compound	symmetry	theory	result	experimental value
rhombohedral vanadium trioxide	-	r2SCAN+U	average volume per atom 10.1 Å³ per atom	volume 9.91 Å³/atom (diffraction)
La2O2(SO4)	C2/c	optB88-vdW	average volume per atom 13.8 Å³ per atom	-
SrB4O7	Pmn21	MS2	average volume per atom 8.3 Å³ per atom	volume 8.42 Å³/atom (diffraction)
Ag3CuS2	I4_1/amd, no. 141	rev-vdW-DF2	calculated energy gap 0.00 eV	band gap 1.05 eV (room-temperature tetragonal, powder, 300 K, diffuse reflectance)